We ran PET-MAD-S 1.6+D3(BJ) (machine-learned potential) on Sn2TiSiO8 in P3m1 (1 GPa) and found that its mean atomic volume is 23.9 A^3/atom. When CuGaInO4 in R3m (-0.75% uniaxial strain parallel to [11-20]) is calculated with PET-OMat-S (machine-learned potential), the mean atomic volume is 12.0 A^3/atom. When La2C3 in I-43d (+0.8% biaxial strain in the (001) plane) is calculated with PBE, the mean atomic volume is 17.4 A^3/atom. In experiments on unstrained La2C3 (I-43d), the volume is 17.14 Å³/atom (diffraction). We ran rev-vdW-DF2 on SnPd2Li in Fm-3m and found that its mean atomic volume is 15.7 A^3/atom. As measured, it has a volume of 15.36 Å³/atom (diffraction). We ran PBE+D3(BJ) on NbMoS3Se in P3m1 and found that its mean atomic volume is 18.5 A^3/atom. We ran rigid-ion Morse (force field) on 2H-AlCuO2 in P6_3/mmc (8 GPa) and found that its mean atomic volume is 9.4 A^3/atom. In the lab, AlCuO2 (P63/mmc) at ambient pressure shows a volume of 9.99 Å³/atom (diffraction). We ran PBEsol on ordered Hg0.5Zn0.5S in P2 (+2.4% uniaxial strain parallel to [001]) and found that its mean atomic volume is 19.9 A^3/atom. When Au3In in P-3m1 is calculated with vdW-DF, the mean atomic volume is 21.1 A^3/atom. Experimentally, Au3In (Pmmn) has a volume of 17.98 Å³/atom (diffraction). When ordered Ga2.5Al2.5C3As in P3m1 (biaxially strained by -0.5% in the (0001) plane) is calculated with PET-OMat-S (machine-learned potential), the mean atomic volume is 14.2 A^3/atom. We ran PET-MAD-S 1.6 (machine-learned potential) on PbCu2GeSe4 in I-4 and found that its mean atomic volume is 25.4 A^3/atom. When NiRb2F6 in Fm-3m (biaxially strained by +3% in the (001) plane) is calculated with PET-OMat-S+D3(BJ) (machine-learned potential), the mean atomic volume is 17.3 A^3/atom. In experiments on unstrained NiRb2F6 (Fm-3m), the volume is 16.83 Å³/atom (diffraction). We ran PBEsol on K2PNO6 in Pm and found that its mean atomic volume is 17.2 A^3/atom. We ran PBE on InAlO3 in R3c (10 GPa) and found that its mean atomic volume is 10.0 A^3/atom. When AlScYN3 in I4mm is calculated with SevenNet-0+D3(BJ) (machine-learned potential), the mean atomic volume is 11.7 A^3/atom. We ran PET-OMat-S (machine-learned potential) on tetragonal SrC2 (+3% uniaxial strain parallel to [001]) and found that its mean atomic volume is 19.6 A^3/atom. In experiments on unstrained SrC2 (I4/mmm), the volume is 19.09 Å³/atom (diffraction). We ran r2SCAN on rock-salt CaTe and found that its mean atomic volume is 32.6 A^3/atom. As measured, it has a volume of 31.93 Å³/atom (diffraction). When beta-Ge3N4 is calculated with r2SCAN, the mean atomic volume is 12.4 A^3/atom. When ZrSiS in P4/nmm (biaxially strained by +2.4% in the (001) plane) is calculated with r2SCAN, the mean atomic volume is 17.7 A^3/atom. Measurements on unstrained ZrSiS (P4/nmm) find a volume of 16.95 Å³/atom (diffraction). We ran r2SCAN on CsCl-type CsBr and found that its mean atomic volume is 40.5 A^3/atom. When LaSb2As3 in P-6m2 is calculated with PBE, the mean atomic volume is 26.9 A^3/atom. When HfSiC2 in P6_3mc (biaxially strained by -0.8% in the (0001) plane) is calculated with SevenNet-0 (machine-learned potential), the mean atomic volume is 12.7 A^3/atom. We ran PBE on B2 NiAl in Pm-3m and found that its mean atomic volume is 12.1 A^3/atom. Experiment gives it a volume of 11.96 Å³/atom (diffraction). We ran r2SCAN+D3(BJ) on ordered InSe0.25S0.75 in P1 and found that its mean atomic volume is 24.6 A^3/atom. We ran r2SCAN on In2AlGa3N6 in P31m (+1.5% uniaxial strain parallel to [1-100]) and found that its mean atomic volume is 12.6 A^3/atom. We ran rigid-ion Morse (force field) on wurtzite MgO (+1.6% uniaxial strain parallel to [11-20]) and found that its mean atomic volume is 12.0 A^3/atom. Experiment gives unstrained MgO (Fm-3m) a volume of 9.34 Å³/atom (296 K, diffraction). When PbSn6Si3 in Cm is calculated with PBEsol, the mean atomic volume is 30.2 A^3/atom. We ran PBE on ilmenite CdSnO3 in R-3 and found that its mean atomic volume is 13.6 A^3/atom. When Cd3RhY7Eu3 in P6_3/mmc is calculated with PBE+U, the mean atomic volume is 30.1 A^3/atom. We ran rev-vdW-DF2 on ordered SnS0.6Se1.4 in P3m1 and found that its mean atomic volume is 25.4 A^3/atom. When V2YLaO6 in P-3m1 is calculated with PBEsol, the mean atomic volume is 13.0 A^3/atom. We ran GFN1-xTB (tight binding) on ordered Ge0.375Si0.625 in Cm (+1% uniaxial strain parallel to [100]) and found that its mean atomic volume is 23.0 A^3/atom. We ran PBE on Ti2VTa2C5 in R-3m (+3% biaxial strain in the (0001) plane) and found that its mean atomic volume is 10.8 A^3/atom.